Q: What does DFT (PBE) give for NbN [Fm-3m]?
A: The electronic density of states near the Fermi level (within about 0.2 eV) is 0.497 states/eV per atom, the average Fermi velocity is 8.185 10⁵ m/s and the energy relative to wurtzite is -212.2 meV/atom.

Task: estimate the revPBE result for hexagonal BAs [P6₃/mmc, No. 194].
Answer: electronic density of states near the Fermi level (within about 0.2 eV) 0.323 states/eV per atom and average Fermi velocity 11.18 10⁵ m/s

Task: estimate the DFT (r2SCAN) result for Ir2NiSi6 [I4/mmm].
Answer: electronic density of states near the Fermi level (within about 0.2 eV) 0.249 states/eV per atom

Q: What does DFT (PBEsol) give for monoclinic Ta-Nb-W compound TaNbW₂ [P2/m, No. 10]?
A: The electronic density of states near the Fermi level (within about 0.2 eV) is 0.678 states/eV per atom and the average Fermi velocity is 5.952 10⁵ m/s.

Task: estimate the WC result for rock salt ZrC.
Answer: electronic density of states near the Fermi level (within about 0.2 eV) 0.155 states/eV per atom and average Fermi velocity 5.563 10⁵ m/s

Q: What does SCAN give for WMoSb2Cl2 [P-6m2]?
A: The electronic density of states near the Fermi level (within about 0.2 eV) is 0.582 states/eV per atom.

Q: What does DFT (LDA) give for tetragonal lead nickel nitride Pb₂NiN₂ [I4/mmm, No. 139] (at p = 4 GPa)?
A: The electronic density of states near the Fermi level (within about 0.2 eV) is 0.809 states/eV per atom.

As measured, unstrained MnAl (τ, P4/mmm) has an ordered moment of 1.94 μB (for Mn).
Q: What does DFT (LDA) give for τ-MnAl (fixed MnGa cell)?
A: The electronic density of states near the Fermi level (within about 0.2 eV) is 0.582 states/eV per atom, the average Fermi velocity is 4.631 10⁵ m/s, the spin polarisation near the Fermi level is -27.51 % and the maximum site-projected spin moment is 2.121 μ_B.

Task: estimate the DFT (LDA) result for hexagonal Cd-Bi compound Cd₂Bi [P6/mmm, No. 191] (fixed In₂Bi cell) (remark: doubtful).
Answer: electronic density of states near the Fermi level (within about 0.2 eV) 0.582 states/eV per atom

Task: estimate the PW91 result for trigonal tin germanide SnGe₃ [P3m1, No. 156].
Answer: electronic density of states near the Fermi level (within about 0.2 eV) 0.088 states/eV per atom

Q: What does DFT (r2SCAN) give for tetragonal Ca-Hg compound Ca₃Hg₂ [P4/mbm, No. 127]?
A: The electronic density of states near the Fermi level (within about 0.2 eV) is 0.754 states/eV per atom.

Q: What does DFT (PBEsol) give for rhombohedral titanium tungsten vanadium carbide TiWVC₂ [R3m, No. 160] (biaxial ε∥ = +1.2%, (0001) plane)?
A: The electronic density of states near the Fermi level (within about 0.2 eV) is 0.424 states/eV per atom, the energy relative to the unstrained structure is 4.521 meV/atom and the mean in-plane stress σ∥ (positive = tensile) is 5.618 GPa.

Q: What does PBE+D4 give for LiCaAlAs2 [Pmmm]?
A: The electronic density of states near the Fermi level (within about 0.2 eV) is 0.450 states/eV per atom.

In the lab, Au (Fm-3m) shows a shear modulus of 27 GPa, a Young's modulus of 77 GPa (298 K, commercial purity), a C11 of 196 GPa (single crystal) and a C12 of 162.98 GPa (single crystal, 296.5 K).
Q: What does PW91 give for cubic Au [Fm3̄m, No. 225]?
A: The electronic density of states near the Fermi level (within about 0.2 eV) is 0.285 states/eV per atom, the average Fermi velocity is 13.67 10⁵ m/s, the shear modulus (VRH average) is 23.49 GPa, the aggregate Young's modulus Y (VRH) is 66.84 GPa, the C11 is 158.5 GPa and the C12 is 136.6 GPa.

Q: What does DFT (r2SCAN) give for Ta2MoSi6 [C222]?
A: The electronic density of states near the Fermi level (within about 0.2 eV) is 0.286 states/eV per atom.

Task: estimate the revPBE result for monoclinic Pd-Ni-Ag-Sn compound PdNi₃Ag₂Sn₂ [Pm, No. 6].
Answer: electronic density of states near the Fermi level (within about 0.2 eV) 0.628 states/eV per atom